Simulation summary

PtFeRbF₆ (F4̄3m, cubic)
functional: r²SCAN linear response, Monte Carlo
TC from linear-response Jij: 572 K

AgGeI₃ (P3m1, trigonal)
functional: r²SCAN+D4
magnetic moment per atom: 0.0 μB/atom

PbHgCs₂ (P6₃/mmc, hexagonal)
functional: HSE
computed energy band gap: 0.0 eV

FeMoO4 (Cmcm)
functional: r²SCAN+U
magnetic moment per atom: 0.0 μB/atom

VTlNa₂O₄ (I4̄2m, tetragonal)
functional: r²SCAN+rVV10
density: 5.03 g cm⁻³
ΔE vs. competing phases: 7 meV/atom
cohesive energy per atom: 4.75 eV/atom

rock salt sodium fluoride
functional: HSE
computed direct gap Eg^dir: 8.64 eV
lab value: band gap 11.5 eV

Mn₄NaKP₄ (P4/mmm, tetragonal)
functional: r²SCAN
largest atom-resolved magnetic moment: 3.52 μB
volume magnetization μ0M: 0.00 T
magnitude of the spin polarisation P at the Fermi energy: 0.0 %
energy by which FM order is favored over the best competing order: -349 meV per magnetic atom

Re3N (P-6m2), no spin
functional: r²SCAN
average volume per atom: 12 A^3/atom

Ni₃ZnO₆ (R3, rhombohedral), transition: Curie
functional: r²SCAN+U linear response, Monte Carlo
TC from linear-response Jij: 84 K

RuNiNaB₂ (F222, orthorhombic)
functional: GGA-PBE
average volume per atom: 13 A^3/atom

HgPb₂F₆ (P2₁/c, monoclinic)
functional: GGA-PBEsol
magnetic moment per atom: 0.0 μB/atom

ScPbF₅ (P4/nmm, tetragonal)
functional: HSE
computed energy band gap: 6.6 eV

CsCl-type RhLu
functional: r²SCAN
incompressibility: 135 GPa

Ru₂Y (Fd3̄m, cubic), spin polarisation off
functional: r²SCAN
rigidity modulus: 25 GPa
elastic modulus: 71 GPa

BaSi₂S₅ (P31m, trigonal)
functional: r²SCAN
density: 3.10 g cm⁻³
ΔE vs. competing phases: 40 meV/atom
cohesive energy per atom: 4.51 eV/atom

FeBaO₃ (C2/c, monoclinic)
functional: r²SCAN+U
density: 5.92 g cm⁻³
ΔE vs. competing phases: 80 meV/atom
lab value: FeBaO3 (perovskite type): density 6.303 g/cm³ (X-ray cell volume)

MnK₂O₂ (Ibam, orthorhombic)
functional: GGA-PBE
largest atom-resolved magnetic moment: 3.54 μB
volume magnetization μ0M: 0.00 T
energy by which FM order is favored over the best competing order: -319 meV per magnetic atom

Zr₂FeO₅ (Cmcm, orthorhombic)
functional: GGA-PBE
magnetic moment per atom: 0.0 μB/atom

Ni₈LuCaB₂ (P6/mmm, hexagonal)
functional: r²SCAN
formation energy from the elements: -0.4 eV/atom

Ta2CBr2 (R-3m)
functional: r²SCAN+rVV10
density: 10.21 g cm⁻³
ΔE vs. competing phases: 246 meV/atom
cohesive energy per atom: 6.12 eV/atom
electronic density of states at the Fermi level N(EF): 0.48 per eV per atom

Li₁₁P₂S₉Cl₃ (P1, triclinic)
functional: HSE
computed energy band gap: 3.4 eV

Na2Ti3Br8 (R-3m)
functional: r²SCAN+rVV10
average volume per atom: 27 A^3/atom

PtNi₂CaO₆ (C2, monoclinic)
functional: r²SCAN
formation energy from the elements: -1.4 eV/atom

TaCs₃Se₅ (P6₃/m, hexagonal)
functional: r²SCAN+rVV10
average volume per atom: 34 A^3/atom